Calculated properties

| formula | symmetry | theory | compression modulus [GPa] | experimental value |
|---|---|---|---|---|
| ZnGe2O5 | Cmcm, orthorhombic | SevenNet-l3i5 (machine-learned potential) | 166 | - |
| AlGaInAs3 | Imm2, orthorhombic | PET-MAD-S 1.6 (machine-learned potential) | 63 | - |
| AlNbTiC | P-6m2, hexagonal | DFT (PBE) | 161 | AlNbTiC (alloy, P63/mmc): bulk modulus = 183 GPa (synchrotron XRD in diamond anvil cell) |
| NbTa5C6 | C2/m, monoclinic | SevenNet-0 (machine-learned potential) | 310 | - |
| ZrHfGeSiO8 | I-4, tetragonal | MACE-MPA-0 (machine-learned potential) | 216 | - |
| bismuth oxyselenide | I4/mmm, tetragonal | DFT (PBE) | 77 | - |
| Li6Sb2SeS5 | P1, triclinic | PET-OMat-S (machine-learned potential) | 20 | - |
| AlGaInP3 | P3m1, trigonal | PET-OMAD-S+D3(BJ) (machine-learned potential) | 79 | - |
| InCuSSe | R3m, rhombohedral | DFT (PBE) | 50 | - |
| GaCuI4 | C2/m, monoclinic | DFT-LDA | 23 | - |
| ZrGeSi4N8 | C2/m | GFN1-xTB (tight binding) | 218 | - |
| NbTa3S8 | P-3m1, trigonal | rVV10 | 47 | - |
| Al2LaCeSi2 | Imm2, orthorhombic | PET-OMat-S (machine-learned potential) | 76 | - |
| Cd2P2O7 | C2/m | MACE-MPA-0+D3(BJ) (machine-learned potential) | 105 | - |
| zinc-blende CdTe | F-43m | Stillinger-Weber (force field) | 43 | bulk modulus = 42 GPa (zincblende) |
| Co2Fe2Mn | C2/m, monoclinic | MEAM (force field) | 190 | - |
| InSc3N4 | Pm-3m, cubic | DFT (PBE) | 183 | - |
| Ga5AsSb4 | I-4m2, tetragonal | DFT (PBE) | 48 | - |
| Hf3Se5S | P31m, trigonal | rev-vdW-DF2 | 38 | - |
| Cs2FI | P4/mbm, tetragonal | BLYP | 12 | - |
| L12 Pd3Pt | Pm-3m | DFT (PBE) | 189 | - |
| In8AsP3Sb4 | P3m1 | PET-OMAD-S (machine-learned potential) | 49 | - |
| Zr3CN2 | Immm, orthorhombic | PET-OMAD-S (machine-learned potential) | 232 | - |
| fluorite-type cobalt disilicide | Fm-3m, cubic | r2SCAN meta-GGA | 198 | CoSi2 (Fm-3m): bulk modulus = 158 GPa (298 K, 660 Å film on Si(100), from fitted C11 and C12, Brillouin scattering) |
| CdCaF4 | C2/m, monoclinic | SevenNet-l3i5 (machine-learned potential) | 88 | - |
| GaAl3In4S2Se6 | P3m1, trigonal | PET-OMat-S+D3(BJ) (machine-learned potential) | 33 | - |
| InAl3Sc2N6 | C2/m, monoclinic | PET-MAD-S 1.6 (machine-learned potential) | 219 | - |
| PbSn2La | P4/mmm, tetragonal | PET-OMAD-S (machine-learned potential) | 54 | - |
| Li2GeWO6 | R-3, rhombohedral | PET-OMAD-S (machine-learned potential) | 160 | - |
| Si5CGe4 | Imm2 | MACE-MPA-0 (machine-learned potential) | 71 | - |
| Ti4NbRu5 | P4/m | MACE-MPA-0 (machine-learned potential) | 223 | - |
| ZnHgSeTe | P3m1, trigonal | PET-OMAD-S (machine-learned potential) | 47 | - |